First-principles data

HfZr3O8 (space group Amm2), -1% biaxial strain in the (001) plane by PET-OMat-S+D3(BJ) (machine-learned potential) => volume 11.1 Å³/atom
Mg₅Se₂Te₃ (space group C2/m) by PET-MAD-S 1.6 (machine-learned potential) => volume 24.0 Å³/atom
sinoite (N₂OSi₂), +2.4% [010] uniaxial strain by PET-OMat-S (machine-learned potential) => volume 12.3 Å³/atom [experiment: unstrained N2OSi2 (Cmc21): volume = 11.82 Å³/atom (diffraction)]
intermetallic Al₂Cu (space group P3̄m1), -1.2% (0001) biaxial strain by CHGNet 0.3.0 (machine-learned potential) => volume 14.6 Å³/atom [experiment: unstrained Al2Cu (I4/mcm): volume = 14.96 Å³/atom (diffraction)]